First-principles data

Ta2NbC3 (tantalum niobium carbide) [No. 164] was studied in PBE, where its cell parameter a equals 3.168 Å, its lattice parameter c equals 7.755 Å, its ρ equals 12.10 g cm⁻³ and its mean nearest-neighbour distance equals 2.232 Å.
Within PBEsol, Ga5AlP4As2 [Cm] is found to have a cell parameter a of 6.752 Å, a b-axis length of 11.70 Å, a lattice parameter c of 6.754 Å, a ρ of 4.286 g cm⁻³, a mean nearest-neighbour distance of 2.369 Å and a conventional-cell β of 109.4 degrees.
Within PBEsol, GeSiC2 [R3m] (-1% biaxial strain in the (11-20) plane) is found to have a cell parameter a of 3.134 Å, a lattice parameter c of 15.31 Å, a ρ of 4.740 g cm⁻³, a mean nearest-neighbour distance of 1.890 Å, a shortest Ge nearest-neighbour distance of 1.933 Å and a longest Ge bond length in the first coordination shell of 1.971 Å.
Within PBEsol, Cs2LiInCl6 (cesium lithium indium chloride) [No. 123] (+0.8% biaxial strain parallel to (001)) is found to have a cell parameter a of 5.182 Å, a lattice parameter c of 10.48 Å, a ρ of 3.543 g cm⁻³, a mean nearest-neighbour distance of 2.700 Å, a shortest In nearest-neighbour distance of 2.398 Å and a longest In bond length in the first coordination shell of 2.591 Å.
MgCd3S4 [R3m] (+2.4% uniaxial strain along [0001]) was studied in PBEsol, where its cell parameter a equals 4.066 Å, its lattice parameter c equals 40.99 Å, its ρ equals 4.159 g cm⁻³, its mean nearest-neighbour distance equals 2.504 Å, its shortest Mg nearest-neighbour distance equals 2.464 Å and its longest Mg bond length in the first coordination shell equals 2.475 Å.
In3AlP2As2 [No. 160] was studied in PBE, where its cell parameter a equals 4.212 Å, its lattice parameter c equals 41.29 Å, its ρ equals 4.580 g cm⁻³ and its mean nearest-neighbour distance equals 2.546 Å.
Li2VSe2 (lithium vanadium selenide) [No. 115] (non-spin-polarized) was studied in PBEsol, where its cell parameter a equals 4.029 Å, its lattice parameter c equals 5.999 Å, its ρ equals 3.799 g cm⁻³ and its mean nearest-neighbour distance equals 2.473 Å.
Within PBE, CdCoO2 (cadmium cobalt oxide) [No. 47] (at 4.5 GPa) is found to have a cell parameter a of 3.186 Å, a b-axis length of 3.233 Å, a lattice parameter c of 4.498 Å, a ρ of 7.288 g cm⁻³, a mean nearest-neighbour distance of 2.249 Å and a shortest O nearest-neighbour distance of 2.249 Å.
Within PBEsol, CoPdSi2 [P21] (-2.4% uniaxial strain along [100]) is found to have a cell parameter a of 4.490 Å, a b-axis length of 4.652 Å, a lattice parameter c of 4.671 Å, a ρ of 7.545 g cm⁻³, a mean nearest-neighbour distance of 2.378 Å and a shortest Co nearest-neighbour distance of 2.349 Å.
Within PBEsol, BAl3As4 [No. 38] (-1.5% biaxial strain parallel to (100)) is found to have a cell parameter a of 3.885 Å, a b-axis length of 7.632 Å, a lattice parameter c of 10.85 Å, a ρ of 4.043 g cm⁻³, a mean nearest-neighbour distance of 2.260 Å and a shortest B nearest-neighbour distance of 2.118 Å.
Rb2MnF4 [I4/mmm] (+1.5% biaxial strain in the (001) plane) was studied in PBEsol, where its cell parameter a equals 4.276 Å, its lattice parameter c equals 13.58 Å, its ρ equals 4.038 g cm⁻³, its mean nearest-neighbour distance equals 2.285 Å, its shortest Mn nearest-neighbour distance equals 2.069 Å and its longest Mn bond length in the first coordination shell equals 2.138 Å. Experimentally, unstrained Rb2MnF4 (K2NiF4 type, I4/mmm) has a = 4.229 Å (single crystal, 300 K, X-ray diffraction) and a density of 3.95 g/cm³ (293 K, pycnometry).
Within PBE, ZnS (zinc monosulfide) [No. 156] is found to have a cell parameter a of 3.848 Å, a lattice parameter c of 25.16 Å, a ρ of 4.011 g cm⁻³ and a mean nearest-neighbour distance of 2.357 Å. In the lab, ZnS (phase not stated) shows a density of 4.09 g/cm³ (Irtran 2).
Within r2SCAN, MgZnO2 (magnesium zinc oxide) [No. 12] (at 2.5 GPa) is found to have a cell parameter a of 9.898 Å, a b-axis length of 2.985 Å, a lattice parameter c of 5.159 Å, a ρ of 5.385 g cm⁻³, a mean nearest-neighbour distance of 2.099 Å and a shortest Zn nearest-neighbour distance of 2.115 Å.
CaMg2N2 (calcium magnesium nitride) [No. 164] was studied in PBE, where its cell parameter a equals 3.556 Å, its lattice parameter c equals 6.119 Å, its ρ equals 2.892 g cm⁻³ and its mean nearest-neighbour distance equals 2.229 Å. Experiment gives it a = 3.54, c = 6.091 Å.
MnFe5Se6 (manganese iron selenide) [No. 164] was studied in LDA, where its cell parameter a equals 3.484 Å, its lattice parameter c equals 15.52 Å, its ρ equals 8.225 g cm⁻³, its mean nearest-neighbour distance equals 2.382 Å, its shortest Se nearest-neighbour distance equals 2.369 Å and its longest Se bond length in the first coordination shell equals 2.471 Å.
Within PBEsol, Zr2Ta3C5 (zirconium tantalum carbide) [No. 166] (-2.4% biaxial strain parallel to (0001)) is found to have a cell parameter a of 3.124 Å, a lattice parameter c of 39.92 Å, a ρ of 11.60 g cm⁻³, a mean nearest-neighbour distance of 2.226 Å, a shortest Ta nearest-neighbour distance of 2.200 Å and a longest Ta bond length in the first coordination shell of 2.219 Å.
Within PBEsol, MnS2 (manganese disulphide) [No. 205] (uniaxially strained by -1.5% along [111]) is found to have a cell parameter a of 5.426 Å, a ρ of 4.951 g cm⁻³, a mean nearest-neighbour distance of 2.245 Å, a shortest Mn nearest-neighbour distance of 2.249 Å, a longest Mn bond length in the first coordination shell of 2.272 Å and an average transverse strain of 0.447 %. In experiments on unstrained MnS2 (cubic, Pa-3), the density is 3.463 g/cm³.
Ga8P3As5 [No. 3] (uniaxially strained by -0.75% along [100]) was studied in r2SCAN, where its cell parameter a equals 7.840 Å, its b-axis length equals 5.599 Å, its lattice parameter c equals 8.812 Å, its ρ equals 4.912 g cm⁻³, its mean nearest-neighbour distance equals 2.392 Å and its shortest P nearest-neighbour distance equals 2.365 Å.
Within PBEsol, W2GeSi3 [No. 38] is found to have a cell parameter a of 4.563 Å, a b-axis length of 4.567 Å, a lattice parameter c of 7.904 Å, a ρ of 10.58 g cm⁻³, a mean nearest-neighbour distance of 2.607 Å and a shortest W nearest-neighbour distance of 2.606 Å.
Within PBEsol, GaLuO3 [R3] (remark: doubtful) is found to have a cell parameter a of 5.419 Å, a lattice parameter c of 14.01 Å and an average nearest-neighbor distance at the 6-coordinate Lu site of 2.224 Å.
LaIr2Si2 [P4/nmm] was studied in PBEsol, where its cell parameter a equals 4.174 Å, its lattice parameter c equals 9.919 Å, its ρ equals 11.14 g cm⁻³, its mean nearest-neighbour distance equals 2.584 Å, its shortest La nearest-neighbour distance equals 3.173 Å and its longest La bond length in the first coordination shell equals 3.286 Å. Experimentally, it has a = 4.187, c = 9.938 Å (powder XRD).
MgScGaSnN4 [No. 6] (+3.6% biaxial strain parallel to (100)) was studied in PBEsol, where its cell parameter a equals 5.128 Å, its b-axis length equals 3.491 Å, its lattice parameter c equals 6.116 Å, its ρ equals 4.759 g cm⁻³, its mean nearest-neighbour distance equals 2.033 Å and its shortest N nearest-neighbour distance equals 1.938 Å.
Within PBEsol, wurtzite zinc telluride [No. 186] is found to have a cell parameter a of 4.279 Å, a lattice parameter c of 7.043 Å, a ρ of 5.739 g cm⁻³ and a mean nearest-neighbour distance of 2.626 Å. As measured, ZnTe (P63mc) has a = 4.31, c = 7.09 Å (wurtzite, 298 K). As measured, ZnTe (F-43m) has a density of 5.636 g/cm³ (300 K).
Ba2SrTi3O9 (barium strontium titanium oxide) [No. 65] (uniaxially strained by +2.4% along [100]) was studied in r2SCAN, where its cell parameter a equals 5.753 Å, its b-axis length equals 16.77 Å, its lattice parameter c equals 3.942 Å, its ρ equals 5.672 g cm⁻³, its mean nearest-neighbour distance equals 2.145 Å and its shortest Ti nearest-neighbour distance equals 1.971 Å.